With DFT-r2SCAN, we obtain for monoclinic Pd8Ag3 (space group No. 12) (same cell size and shape as Pd8Cu3) a N(E) within ~0.4 eV of E_F of 1.080 states/eV per atom.
With PET-OMAD-S+D3(BJ) (machine-learned potential), we obtain for InSbSSe2 (space group P3m1) a cell volume per atom of 23.5 Å3/atom.
With DFT-r2SCAN, we obtain for rhombohedral CaPd4In2Sn (space group No. 166) a lowest q = 0 optical phonon frequency ν_opt (minus sign if imaginary) of 34.58 cm^-1.
With DFT (LDA), we obtain for trigonal mercury telluride (HgTe) (space group No. 154) (-1.2% uniaxial strain parallel to [0001]) a theoretical electronic band gap of 0.66 eV. Measurements on unstrained HgTe (F-43m) find a band gap of 0 eV (a semimetal, at an unstated temperature).
Calculations on trigonal Sr3Sc2HfO9 (space group No. 164) with SCAN+rVV10 yield a theoretical electronic band gap of 0.00 eV.
With SCAN+rVV10, we obtain for monoclinic Mo3S2Se4 (space group No. 8) ((001)-plane biaxial strain: +1.5%) a theoretical direct band gap of 1.513 eV.
With DFT-r2SCAN, we obtain for tetragonal Sr2Zn4Ga3Sn (space group No. 115) (at 4 gigapascals) a volumetric change of -6.195 %.
With DFT-PBEsol, we obtain for tetragonal Sc5Mn4Pd (space group No. 123) a ΔE_f of -0.08 eV atom⁻¹.